Formula; Symmetry; System; Functional; Volume per atom [Å^3/atom]; expt.
Ru3HfTaTi; No. 156; -; r2SCAN+SOC; 15.6; -
Mn8CN; Fm-3m; -; r2SCAN; 12.8; -
NbTaC; No. 8; -; mBEEF; 13.6; -
NbCo2; Immm; -; PET-OMat-S (machine-learned potential); 13.1; NbCo2 (Fd-3m): volume 12.95 Å³/atom (diffraction)
AlCuNiTi; No. 216; -; EAM (force field); 14.2; -
ordered NbAs0.125P0.875; No. 35; at a pressure of 6 GPa; SevenNet-0 (machine-learned potential); 15.9; -
Ta2Se; No. 129; -; rVV10; 19.8; volume 18.67 Å³/atom (diffraction)
WSSe; No. 156; -; rVV10; 19.9; -
AlBN2; No. 26; under biaxial strain of -0.5% in the (001) plane; CHGNet 0.3.0 (machine-learned potential); 8.1; -
BaCa2As2; P-3m1; -; LDA; 30.8; -
Si3GeSn2; No. 44; -; HSE12; 24.9; -
Cu2Rh; No. 71; -; MACE-MPA-0 (machine-learned potential); 12.9; -
Ti6BSi2; No. 189; -; MACE-MPA-0 (machine-learned potential); 14.6; volume 14.86 Å³/atom (diffraction)
VTaHf2S4Se4; No. 12; -; r2SCAN+rVV10; 22.3; -
Y3LaSb2Se2; No. 6; under biaxial strain of -0.5% in the (100) plane; PET-OMAD-S (machine-learned potential); 26.8; -
Al4CaO7; No. 15; -; LDA; 12.1; volume 12.32 Å³/atom (diffraction)
ordered Cs0.5Li0.5I; No. 129; uniaxially strained by -3% along [001]; GAM; 44.2; -
W3Ta3N4; No. 99; -; r2SCAN+SOC; 11.6; -
wurtzite InP; P63mc; -; PBEsol; 25.4; InP (F-43m): volume 25.41 Å³/atom (diffraction)
Pd5Ru; No. 189; -; MACE-MPA-0 (machine-learned potential); 15.1; -
ordered Ga2Te1.5Se1.5; No. 1; -; HISS; 28.5; -
Ga2NbTi3N2; No. 156; -; r2SCAN; 13.2; -
ordered CdGeP1.5Sb0.5; No. 5; -; PET-OMat-S (machine-learned potential); 25.3; -
ZnMgGeS4; No. 82; -; SevenNet-l3i5 (machine-learned potential); 22.4; -